Simulation summary

At the PBEsol level, V2MoCu (Fm-3m) (remark: without LO-TO splitting) shows a highest zone-center phonon frequency of 257 cm-1.
According to MEAM (force field), Cu2Ni (I4/mmm) (remark: without LO-TO splitting) has a highest zone-center phonon frequency of 242 cm-1.
At the MACE-MPA-0 (machine-learned potential) level, BrSbSr2 (P4/mmm) (remark: without LO-TO splitting) shows a highest zone-center phonon frequency of 138 cm-1.
At the PET-OMAD-S (machine-learned potential) level, silica (SiO2) (P6322) (+2.4% uniaxial strain along [0001], other dimensions held) (remark: without LO-TO splitting) shows a highest zone-center phonon frequency of 1185 cm-1. In experiments on unstrained SiO2 (P42/mnm), the highest zone-centre phonon is 966.2 cm⁻¹ (Raman).
According to HSE06, Cd2K2OSe2 (C2/m) (+1.5% biaxial strain in the (010) plane) (remark: without LO-TO splitting) has a highest zone-center phonon frequency of 562 cm-1.
At the optB88-vdW level, Sn2GeS2Se4 (P3m1) (remark: without LO-TO splitting) shows a highest zone-center phonon frequency of 304 cm-1.
At the HISS level, KSTeY (R3m) (remark: without LO-TO splitting) shows a highest zone-center phonon frequency of 247 cm-1.
At the PBEsol level, Cr4Nb2W3 (P-3m1) (remark: without LO-TO splitting) shows a highest zone-center phonon frequency of 293 cm-1.
At the HSE06 level, CaCoP2Rh (I-4m2) (remark: without LO-TO splitting) shows a highest zone-center phonon frequency of 350 cm-1.
At the PBEsol level, zinc aluminum telluride (ZnAl2Te4) (P-42m) (remark: without LO-TO splitting) shows a highest zone-center phonon frequency of 352 cm-1.
At the PET-OMat-S (machine-learned potential) level, Al3AsPSb (C222) (remark: without LO-TO splitting) shows a highest zone-center phonon frequency of 396 cm-1.
According to r²SCAN, Cd7Se3Te4 (R3m) (remark: without LO-TO splitting) has a highest zone-center phonon frequency of 192 cm-1.
At the PET-OMat-S (machine-learned potential) level, Mo2P4TaTi (Amm2) (remark: without LO-TO splitting) shows a highest zone-center phonon frequency of 408 cm-1.
At the SevenNet-0 (machine-learned potential) level, cubic perovskite barium ruthenate (Pm-3m) (remark: without LO-TO splitting) shows a highest zone-center phonon frequency of 391 cm-1. As measured, BaRuO3 (9-layer polytype, R-3m) has a highest zone-centre phonon of 625 cm⁻¹ (single crystal, 300 K, Raman scattering).
At the r2SCAN+rVV10 level, S3SeTaTi (P3m1) (remark: without LO-TO splitting) shows a highest zone-center phonon frequency of 385 cm-1.
At the rev-vdW-DF2 level, AsB2N (P-4m2) (+1.5% biaxial strain in the (001) plane, other dimensions held) (remark: without LO-TO splitting) shows a highest zone-center phonon frequency of 816 cm-1.